Formula  Space group  experimental value  Method  Average volume per atom [Å³/atom]
Re3Rh5  Pmm2  -  MACE-MPA-0 (machine-learned potential)  14.3
K2PbO3  Cmcm, #63  K2PbO3 (P63/mcm): volume = 15.87 Å³/atom (diffraction)  PBEsol  18.7